Computed values

formula & symmetry & case & method & remark & result & expt. \\
\hline
S & P3221 & +1.5% biaxial strain in the (11-20) plane & r²SCAN & - & hole effective mass (harmonic mean over directions) 1.607 m_0 & - \\
LaHO$_2$ & P2$_1$/m, #11 & - & GGA-PBEsol & - & mass density 5.459 g cm⁻³; average nearest-neighbour interatomic distance 1.680 Å; lattice parameter a 4.407 Å; lattice constant b 3.901 Å; unit-cell parameter c 6.367 Å; β (conventional cell) 107.2 deg & density = 5360 kg/m³, or 5.36 g/cm³ (monoclinic) \\
infinite-layer SrCuO$_2$ & P4/mmm, #123 & ε = +1.5% along [001], all other strain components zero & HSE & - & calculated E$_g$ 0.00 eV & SrCuO2 (Cmcm): optical gap = 1.42 eV (roughly, for light polarised along the Cu–O chains, at 300 K, by optical absorption and photoreflectance, on a single crystal) \\
MnMoP2 & P63/mmc & - & GGA-PBEsol & - & electronic density of states near the Fermi level (within about 0.2 eV) 0.492 states/eV per atom; G$_H$ 131.7 GPa; polycrystalline Young's modulus (Hill) 325.6 GPa; c$_{11}$ 316.2 GPa; c$_{12}$ 114.7 GPa; c$_{13}$ 154.7 GPa & - \\
NaAlS$_2$ & R$\bar{3}$m, #166 & - & PBEsol+U & doubtful: the cell is unstable against strain in DFT & c$_{11}$ 100.7 GPa; c$_{12}$ 28.72 GPa; c$_{13}$ 16.12 GPa; c$_{33}$ 176.2 GPa; c$_{44}$ -23.46 GPa & - \\
VPdTe4 & Cm & - & BEEF-vdW & - & electronic density of states near the Fermi level (within about 0.2 eV) 0.574 states/eV per atom; degree of spin polarisation around E$_F$ 30.75 %; maximum local spin moment 1.164 μ_B & - \\
KNa$_2$VSe$_4$ & I$\bar{4}$2m, #121 & - & GGA-PBEsol & - & ΔE$_f$ -0.89 eV/atom & - \\
Ga2Al2B3N7 & Imm2 & - & SevenNet-0 (machine-learned potential) & - & Debye characteristic temperature from elastic data 922.4 K & - \\
LiMg$_3$Hf$_4$Co$_6$ & Pm, #6 & - & PET-OMat-S (machine-learned potential) & - & K$_0$ 104 GPa & - \\
delafossite copper aluminum oxide & R$\bar{3}$m, #166 & uniaxial strain ε = +1% along [0001] & PET-MAD-S 1.6 (machine-learned potential) & - & mean atomic volume 10.0 Å^3/atom & unstrained CuAlO2 (R-3m): volume = 10.04 Å³/atom (diffraction) \\
Rb$_2$NiF$_5$ & P4/mmm, #123 & moments aligned ferromagnetically & r²SCAN & - & lattice parameter a 5.964 Å; unit-cell parameter c 4.026 Å; mass density 3.764 g cm⁻³; average nearest-neighbour interatomic distance 2.122 Å & - \\
PbZnTe$_2$ & R$\bar{3}$m, #166 & at a pressure of 0.5 GPa & GGA-PBEsol & - & calculated E$_g$ 0.00 eV & - \\
LiCrSe$_2$ & R$\bar{3}$m, #166 & - & GGA-PBEsol & without LO-TO splitting & highest phonon wavenumber at q = 0 (without LO–TO splitting) 279 cm^-1 & - \\
Ag$_7$Ga & Pmmm, #47 & - & HSE12s & - & calculated E$_g$ 0.00 eV & - \\
AgGaSO & P1 & P1 order with 60% unlike pairs & GW (G0W0@r²SCAN) & doubtful: a label or description may not fit the structure that was computed & calculated E$_g$ 1.84 eV & - \\
Al$_3$BP$_3$Sb & Amm2, #38 & - & r²SCAN & - & hole effective mass (harmonic mean over directions) 0.283 m_0 & - \\
BaSrPbF$_6$ & Imm2, #44 & uniaxial strain ε = -2% along [100] & HSE & - & mean atomic volume 17.8 Å^3/atom & - \\
scheelite-type lead tungstate & - & uniaxial strain ε = +1% along [001] & DFT-LDA & - & calculated minimum direct band gap 3.382 eV & unstrained PbWO4 (I41/a): band gap = 4.7 eV (thermoluminescence and photocurrent) \\
Ca4HgSn2 & R-3m & - & HSE & doubtful: it includes the strain energy of another functional's geometry & ΔE$_f$ -0.68 eV/atom & - \\
lithium orthotantalate & I$\bar{4}$3m, #217 & - & HSE & - & calculated E$_g$ 6.14 eV & Li3TaO4 (alloy, Fm-3m): band gap = 4.65 eV \\
LuS$_2$ & C2/m, #12 & - & r²SCAN & - & K$_0$ 81 GPa & - \\
Mo$_2$ZnC & R3m, #160 & - & PET-OMAD-S (machine-learned potential) & - & c$_{44}$ 103.0 GPa; polycrystalline Poisson's ratio ν (Hill average) 0.273; v$_L$ (polycrystal) 5.833 km s⁻¹; polycrystalline transverse sound velocity 3.261 km s⁻¹; Debye characteristic temperature from elastic data 460.4 K & - \\
TiTaNb & P3m1, #156 & - & GGA-PBEsol & - & ΔE$_f$ 0.02 eV/atom & - \\
Sr2Au2AsSb & P-6m2 & - & MACE-MPA-0 (machine-learned potential) & - & lowest optical phonon frequency at Γ (imaginary shown as negative) 31.14 cm^-1 & - \\